Computed values

According to r2SCAN meta-GGA, PNO in I212121, #24 (-0.8% uniaxial deformation along [100]) has a volume per atom of 12.3 Å3/atom. At the r2SCAN meta-GGA level, Sc3Se2S in Immm, #71 (+2% uniaxial deformation along [001]) shows a volume per atom of 19.7 Å3/atom. At the r2SCAN+SOC level, La2Zn3Ge in Pmm2, #25 shows a volume per atom of 23.4 Å3/atom. At the DFT (PBEsol) level, LaAg2Al2 in I4/mmm (+1.5% biaxial strain in the (110) plane) shows a volume per atom of 21.2 Å3/atom. At the r2SCAN meta-GGA level, Cu2CaGeTe4 in I-42m, #121 (under biaxial strain of -2.4% in the (100) plane) shows a volume per atom of 29.8 Å3/atom. According to PET-MAD-S 1.6 (machine-learned potential), KBaBi in F-43m has a volume per atom of 48.8 Å3/atom. According to PET-OMAD-S+D3(BJ) (machine-learned potential), Al3PSb2 in I-4m2, #119 (under biaxial strain of -1% in the (110) plane) has a volume per atom of 24.9 Å3/atom. According to SevenNet-l3i5 (machine-learned potential), ordered Hf0.5Ti0.5B2 in Pmmm, #47 has a volume per atom of 9.3 Å3/atom. At the MACE-MPA-0 (machine-learned potential) level, Sr2NiCuSb2 in P-6m2, #187 shows a volume per atom of 26.0 Å3/atom. At the PET-OMat-S+D3(BJ) (machine-learned potential) level, Nowotny–Juza LiZnN shows a volume per atom of 9.5 Å3/atom. Experiment gives LiZnN (F-43m) a volume of 9.67 Å³/atom (diffraction). According to HSE06 hybrid DFT, ZrNbSn in I4/mmm, #139 has a volume per atom of 21.0 Å3/atom. At the DFT-LDA level, CoRh2In in Fm-3m, #225 shows a volume per atom of 14.0 Å3/atom. According to DFT (PBEsol), InGa4N4Sb in R3m, #160 has a volume per atom of 14.6 Å3/atom. According to HSE06 hybrid DFT, Y2In2GaN5 in R-3m, #166 (under biaxial strain of -1.5% in the (10-10) plane) has a volume per atom of 12.4 Å3/atom. At the DFT (PBEsol) level, HfAlSi in P-62m, #189 shows a volume per atom of 16.2 Å3/atom. According to vdW-DF-C09, Ir2Zn3 in R-3m, #166 has a volume per atom of 13.5 Å3/atom.